{"formula": "CuBr", "sg": "P6₃mc", "xc": "GFN1-xTB (tight binding)", "E − E(Pa3̄) [meV/atom]": -72.09}
{"formula": "1T-VS₂", "sg": "P3̄m1", "xc": "rVV10", "mean density of states in a window of roughly ±0.2 eV centred on EF [states/eV per atom]": 0.570, "⟨vF⟩ [10⁵ m/s]": 3.073, "spin polarization near the Fermi level [%]": 2.27, "maximum local spin moment [μ_B]": 0.533}
{"formula": "CeFeSi", "sg": "P4/nmm", "xc": "r2SCAN+rVV10", "magnetization M [μ_B/atom]": 0.12}
{"formula": "ordered Sr₀.₅Ca₀.₅RuO₃", "sg": "I4̄2m", "xc": "DFT-PBEsol", "mean density of states in a window of roughly ±0.2 eV centred on EF [states/eV per atom]": 0.582, "spin polarization near the Fermi level [%]": -26.00, "maximum local spin moment [μ_B]": 1.122}
{"formula": "BP", "sg": "P63mc", "case": "on the lattice of BAs", "measured": "BP (F-43m): smallest direct gap = 4.25 eV (film, photo- and electroreflectance)", "xc": "GFN1-xTB (tight binding)", "calculated smallest direct gap [eV]": 2.201}
{"formula": "purple plague (AuAl₂)", "sg": "Fm3̄m", "case": "at 1.5 GPa", "measured": "AuAl2 (Fm-3m) at ambient pressure: volume = 18.00 Å³/atom (diffraction)", "xc": "DFT-PBEsol", "volume [Å³/atom]": 17.8}
{"formula": "ordered Ga₁.₅Al₀.₅O₃", "sg": "Cm", "case": "+1% uniaxial strain parallel to [010]", "measured": "Ga1.5Al0.5O3 (alloy, monoclinic beta, C2/m): band gap = 5.15 eV (film, XPS energy loss onset)", "xc": "HSE06@PBE", "calculated smallest direct gap [eV]": 4.474}
{"formula": "CuAuO₂", "sg": "R3̄m", "xc": "PET-OMat-S (machine-learned potential)", "volume [Å³/atom]": 12.2}
{"formula": "rock salt NaBr", "xc": "DFT-PBEsol", "average electron effective mass [m₀]": 0.31}
{"formula": "ordered GaP₀.₅As₀.₅", "sg": "P3m1", "case": "biaxial ε∥ = +2.4%, (0001) plane", "xc": "GFN1-xTB (tight binding)", "wavenumber of the lowest-lying optical phonon at the Brillouin zone centre (negative if imaginary) [1/cm]": 59.94}
{"formula": "magnetite (Fe3O4)", "sg": "Fd-3m", "measured": "a = 8.41 Å (spinel, X-ray diffraction), density = 5.17 g/cm³ (magnetite)", "xc": "DFT-PBEsol", "lattice constant a [angstrom]": 8.275, "ρ [g cm⁻³]": 5.427, "mean distance to the closest neighbouring atom [angstrom]": 1.907, "shortest bond length from O to its first coordination sphere [angstrom]": 1.857, "distance from O to its farthest first-shell neighbor [angstrom]": 2.032}
{"formula": "ordered In₀.₅Ga₀.₅AlO₃", "sg": "R3", "case": "+3% uniaxial strain parallel to [112̄0]", "xc": "DFT (LDA)", "remark": "doubtful", "directional harmonic mean hole mass ⟨1/mh*⟩⁻¹ [m₀]": 1.628}
{"formula": "Au₂In₃Sn", "sg": "R3̄m", "case": "R3̄m-ordered, unlike-pair fraction 50%", "xc": "revPBE", "mean density of states in a window of roughly ±0.4 eV centred on EF [states/eV per atom]": 0.336}
{"formula": "ZrIr₃Si₃Ge", "sg": "Pm", "xc": "DFT-PBE", "mean density of states in a window of roughly ±0.2 eV centred on EF [states/eV per atom]": 0.287}
{"formula": "InAl₅P₆", "sg": "Cm", "xc": "DFT-PBE", "volume [Å³/atom]": 21.7}
{"formula": "alpha-MgSO₄", "case": "strained +1.8% in shear between [010] and [100]", "xc": "PBE+D3(BJ)", "average electron effective mass [m₀]": 0.49}
{"formula": "MgSnAs₂", "sg": "I4̄2d", "case": "lattice fixed to that of MgGeAs₂", "xc": "PBEsol+D3(BJ)", "calculated smallest direct gap [eV]": 0.880}
{"formula": "Nb₂WMo₂", "sg": "R3̄m", "xc": "DFT (LDA)", "mean density of states in a window of roughly ±0.2 eV centred on EF [states/eV per atom]": 0.539}
{"formula": "ordered In₀.₅Ga₀.₂₅Al₀.₂₅N", "sg": "P3m1", "case": "P3m1-ordered, unlike-pair fraction 40%", "xc": "GFN1-xTB (tight binding)", "volume [Å³/atom]": 14.9}
{"formula": "ScGaAlN₃", "sg": "P3m1", "xc": "DFT (LDA)", "remark": "doubtful: it includes the strain energy of another functional's geometry", "ΔEf [eV/atom]": -1.61}
{"formula": "Zr₄AlN₃", "sg": "P6₃/mmc", "xc": "PET-OMat-S (machine-learned potential)", "elastic stiffness coefficient c44 [GPa]": 116.3}
{"formula": "Zn₇S₄Se₃", "sg": "R3m", "case": "R3m-ordered, unlike-pair fraction 29%", "xc": "Stillinger-Weber (force field)", "remark": "without LO-TO splitting", "top zone-centre optical mode [1/cm]": 462}
{"formula": "Pd2TeSeS2", "case": "sheet, -1% biaxial strain in its plane", "xc": "PBE0@PBE", "calculated E_gap [eV]": 2.75}
{"formula": "NbWTaSi6", "sg": "Fmm2", "xc": "MACE-MPA-0 (machine-learned potential)", "incompressibility [GPa]": 234}
{"formula": "Mg2PCl", "sg": "R3m", "case": "-1.2% biaxial strain in the (0001) plane", "xc": "DFT (LDA)", "remark": "doubtful: the gap is so narrow that the bands may be crossed or inverted", "calculated smallest direct gap [eV]": 0.028}
{"formula": "Na₂MnF₄", "sg": "I4/mmm", "xc": "r2SCAN+rVV10", "magnetization M [μ_B/atom]": 0.00}
{"formula": "ScTaO₄", "sg": "P4̄m2", "xc": "DFT-r2SCAN", "remark": "doubtful", "average electron effective mass [m₀]": 0.72}
{"formula": "TiO₂", "sg": "Fd3̄m", "case": "-0.8% uniaxial strain parallel to [001]", "measured": "unstrained TiO2 (P42/mnm): volume = 10.40 Å³/atom (diffraction)", "xc": "Buckingham (force field)", "volume [Å³/atom]": 25.5}
{"formula": "SiO₂", "sg": "C2/c", "case": "biaxial ε∥ = -0.8%, (010) plane", "measured": "unstrained SiO2 (phase not stated): density = 2.65 g/cm³ (crystalline)", "xc": "DFT-PBE", "lattice constant a [angstrom]": 8.880, "unit-cell edge length b [angstrom]": 4.984, "c lattice constant [angstrom]": 8.906, "ρ [g cm⁻³]": 2.185, "mean distance to the closest neighbouring atom [angstrom]": 1.630, "shortest bond length from O to its first coordination sphere [angstrom]": 1.623}
{"formula": "MgCo₆P₄", "sg": "P6̄m2", "case": "+1% uniaxial strain parallel to [0001]", "xc": "DFT-PBEsol", "mean density of states in a window of roughly ±0.4 eV centred on EF [states/eV per atom]": 0.572, "ΔE vs. the undeformed cell [meV/atom]": 0.834, "stress along the uniaxial loading direction (positive for tension) [GPa]": 2.202}
{"formula": "ZrSe₂", "sg": "P3̄m1", "case": "+1% uniaxial strain parallel to [11̄00]", "xc": "MACE-MPA-0+D3(BJ) (machine-learned potential)", "wavenumber of the lowest-lying optical phonon at the Brillouin zone centre (negative if imaginary) [1/cm]": 127.8}
{"formula": "Sn₂CGe", "sg": "Pm", "xc": "optB88-vdW", "remark": "doubtful", "mean density of states in a window of roughly ±0.2 eV centred on EF [states/eV per atom]": 0.363}